Computed values

Crystal, Space group, Case, experiment, Method, Cell volume per atom [Å³/atom]
Al, Fm-3m, -, volume 16.60 Å³/atom (diffraction), MACE-MPA-0 (machine-learned potential), 16
LaPd2P2, I4/mmm, -, -, r2SCAN meta-GGA, 18
stannite-type CZTSe, -, (100) plane strained biaxially by +0.5%, unstrained Cu2ZnSnSe4 (I-42m): volume 22.93 Å³/atom (diffraction), DFT (PBEsol), 23
CN4Si2, Aea2, (001) plane strained biaxially by +2.4%, -, PET-MAD-S 1.6 (machine-learned potential), 14
C6GeSi5, P31m, -, -, PBE+D3(BJ), 11
As2CdPb, Aem2, -, -, DFT (PBEsol), 30
Ga2NP, P-6m2, -, -, PBE+D3(BJ), 20
In2GeO2, C2/c, -, -, DFT (PBE), 21
AlInPSb, R3m, -, -, r2SCAN meta-GGA, 27
Pt3Zn3SiSn, Amm2, -, -, DFT (PBE), 16
ruthenium (Ru), -, -, volume 13.57 Å³/atom (diffraction), RPBE, 14
AlMg14Sb, P-6m2, (10-10) plane strained biaxially by -1.2%, -, DFT (PBE), 22
Mo2S7SeW2, Cm, -, -, PBE+D3(BJ), 18
AlIn2N4Y, Pmm2, -, -, DFT (PBEsol), 12
bismuth dioxide (BiO2), P42/mnm, pressurized to 4 GPa, "BiO2 (P21/m) at ambient pressure: volume 23.80 Å³/atom (298 K, diffraction)", MACE-MPA-0 (machine-learned potential), 15
O4SiSn, F-43m, -, -, PBE+rVV10L, 23